DFT results

r²SCAN+U run on C1 Co9 F9 Mg3 N1 O39 Si16 (P1, no. 1) finished: calculated energy gap = 3.37 eV
r²SCAN+rVV10 run on La2 P4 Zn3 (Pmc21, no. 26) finished: V/N = 20.4 Å³/atom
HSE run on HfB4O8 (Pnma) finished: V/N = 8.2 Å³/atom
r²SCAN run on BaLaNbO5 (P1) finished: V/N = 14.9 Å³/atom
r²SCAN run on Mo3 Si4 Zr2 (Pnma, no. 62) finished: density = 6.89 g cm⁻³, energy relative to competing phases = -65 meV/atom, cohesive energy per atom = 5.94 eV/atom, electronic density of states at the Fermi level N(EF) = 0.52 per eV per atom
r²SCAN+rVV10 run on As2 Se3 Si3 (P1, no. 1) finished: formation energy = -0.31 eV/atom
r²SCAN+U run on Nb2VO5 (C2/m) finished: V/N = 11.8 Å³/atom
r²SCAN run on Ni5 Si3 Sr1 (Cmcm, no. 63) finished: V/N = 14.0 Å³/atom
r²SCAN run on Fe2 K2 O6 Ti1 (C2221, no. 20) finished: density = 2.85 g cm⁻³, energy relative to competing phases = 92 meV/atom, cohesive energy per atom = 5.13 eV/atom
r²SCAN+rVV10 run on Co1 Rh1 Te6 Zr1 (Pm, no. 6) finished: calculated energy gap = 0.00 eV
r²SCAN+U run on Ba1 Ni2 O6 Ti1 (C2/m, no. 12) finished: V/N = 11.2 Å³/atom
r²SCAN+rVV10 run on CsBiTe2 (R-3m) finished: V/N = 40.4 Å³/atom
r²SCAN run on LiMgZnTa2N5 (Cc) finished: total magnetic moment per atom = 0.00 μB/atom
r²SCAN+U run on O2 Sr1 Ti1 (Pmma, no. 51) finished: highest magnetic moment on any atom = 0.43 μ_B, saturation magnetization = 0.00 T, magnitude of the spin polarisation of the Fermi-level density of states = 0.00 %, magnetic energy difference ΔE = E_other − EFM (lowest-energy other order) = -21 meV per magnetic atom
r²SCAN run on B1 Ga2 (P-3m1, no. 164) finished: density = 5.99 g cm⁻³, energy relative to competing phases = 270 meV/atom, cohesive energy per atom = 3.69 eV/atom, electronic density of states at the Fermi level N(EF) = 0.25 per eV per atom
r²SCAN+U run on Ag3 Nb1 Ni1 O5 (P-1, no. 2) finished: V/N = 13.5 Å³/atom
r²SCAN+rVV10 run on As1 O5 Sb1 (P212121, no. 19), no spin finished: calculated direct band gap = 2.93 eV
r²SCAN run on Cu1 Fe1 O5 Sc2 (P-6m2, no. 187) finished: formation energy = -2.67 eV/atom
r²SCAN run on Mg3 Mn2 N4 (P42/n, no. 86) finished: highest magnetic moment on any atom = 2.85 μ_B, saturation magnetization = 0.00 T, magnetic energy difference ΔE = E_other − EFM (lowest-energy other order) = -189 meV per magnetic atom
DD-r²SCANH run on Al2O3 (Cc) finished: offset of the lowest direct gap above the band gap computed with DD-r²SCANH = 0.00 eV
r²SCAN+U run on Na2Mn(SO4)2·2H2O (P21/c) finished: V/N = 10.4 Å³/atom [observed: volume = 10.52 Å³/atom (diffraction)]
r²SCAN run on Co1 Mn1 Na1 Rb1 Se3 (Cm, no. 8) finished: density = 4.04 g cm⁻³, energy relative to competing phases = 37 meV/atom, cohesive energy per atom = 3.44 eV/atom
r²SCAN run on NbFe2Au7 (P4/mmm) finished: highest magnetic moment on any atom = 3.38 μ_B, saturation magnetization = 0.00 T, magnitude of the spin polarisation of the Fermi-level density of states = 0.00 %, magnetic energy difference ΔE = E_other − EFM (lowest-energy other order) = -84 meV per magnetic atom
r²SCAN+U run on Ir1 Ni1 O6 Sr1 (P-31c, no. 163) finished: V/N = 13.1 Å³/atom